First-principles data

HfTiGe (space group I4/mmm), (001) surface, 7.4 Å film / HSE06 hybrid DFT / calculated band-gap energy: 0.0 eV
cubic zinc peroxide(110), 5.2-Å-thick slab / HSE06 hybrid DFT / calculated band-gap energy: 2.8 eV [experiment: ZnO2 (Pa-3): band gap 4.6 eV (nanostructure, optical absorption)]
SrBeSbH (space group P3m1), (11-20) surface, 16.8 Å film / HISS+SOC / calculated band-gap energy: 1.7 eV
Fe2 V1 Zn3 (space group P4/mmm, No. 123) / HISS (remark: doubtful: the cell isn't fully relaxed) / calculated band-gap energy: 0.0 eV